{"formula": "W2SSe3", "sg": "P-3m1", "xc": "DFT (LDA)", "atomic volume [Å3/atom]": 19}
{"formula": "Co2AgAl", "sg": "P3m1", "case": "+2% uniaxial deformation along [1-100]", "xc": "DFT-HSE06", "atomic volume [Å3/atom]": 14}
{"formula": "RhNiP", "sg": "F-43m", "xc": "SOGGA", "atomic volume [Å3/atom]": 13}
{"formula": "L12 Cu3Al", "sg": "Pm-3m", "xc": "PET-OMAD-S (machine-learned potential)", "atomic volume [Å3/atom]": 12}
{"formula": "HfGeSi2O8", "sg": "Immm", "xc": "LAK", "atomic volume [Å3/atom]": 9}
{"formula": "YTlS2", "sg": "C2/m", "xc": "DFT-PBEsol", "atomic volume [Å3/atom]": 25}
{"formula": "Mo8NbW", "sg": "P-1", "xc": "PET-OMat-S (machine-learned potential)", "atomic volume [Å3/atom]": 16}
{"formula": "δ-TaNO", "case": "biaxially strained by -3% in the (001) plane", "measured": "unstrained TaNO (P21/c): volume = 10.66 Å³/atom (diffraction)", "xc": "MS0", "atomic volume [Å3/atom]": 13}
{"formula": "Ir3Zn", "sg": "I4/mmm", "xc": "DFT-r2SCAN", "atomic volume [Å3/atom]": 14}
{"formula": "BaSrSn2S4", "sg": "P2/m", "xc": "PET-OMat-S (machine-learned potential)", "atomic volume [Å3/atom]": 28}
{"formula": "CsKPb2O3", "sg": "C2", "xc": "r2SCAN+rVV10", "atomic volume [Å3/atom]": 24}
{"formula": "La4Te3SeS2", "sg": "Pm", "xc": "PET-OMat-S+D3(BJ) (machine-learned potential)", "atomic volume [Å3/atom]": 33}
{"formula": "InMnVF6", "sg": "P312", "xc": "DFT-r2SCAN", "atomic volume [Å3/atom]": 17}
{"formula": "antiperovskite Na3TeH", "xc": "DFT-PBEsol", "atomic volume [Å3/atom]": 21}
{"formula": "PtNi", "sg": "R-3m", "case": "+1% biaxial strain in the (11-20) plane", "xc": "GAM", "atomic volume [Å3/atom]": 14}
{"formula": "PdNi2", "sg": "Fmmm", "xc": "PET-OMat-S (machine-learned potential)", "atomic volume [Å3/atom]": 12}